Calculated properties

We ran DFT-r2SCAN on Y$_2$Al intermetallic [Pnma] and found that its volume is 26.8 Å³ per atom.
When In$_2$CdSe$_2$S$_2$ [F-43m] is calculated with r2SCAN+rVV10, the volume is 24.7 Å³ per atom.
We ran DFT-r2SCAN on Hf$_4$Al$_5$ intermetallic [I4/mmm] and found that its volume is 18.4 Å³ per atom.
When In4AsP3 [P-43m] is calculated with DFT-HSE06, the volume is 26.4 Å³ per atom.
Experiment gives Ba3Al2Sn2 (Immm) a volume of 35.41 Å³/atom (diffraction). We ran r2SCAN+rVV10 on Ba$_3$Al$_2$Sn$_2$ intermetallic [Immm] and found that its volume is 35.5 Å³ per atom.
We ran DFT-r2SCAN on Y$_2$ZnN (yttrium zinc nitride) [Cmcm] and found that its volume is 18.8 Å³ per atom.
Experimentally, Pt (Fm-3m) has a volume of 15.08 Å³/atom (diffraction). We ran DFT-r2SCAN on fcc Pt and found that its volume is 15.3 Å³ per atom.
We ran DFT-r2SCAN on YScAl intermetallic [P6$_3$/mmc] and found that its volume is 24.1 Å³ per atom.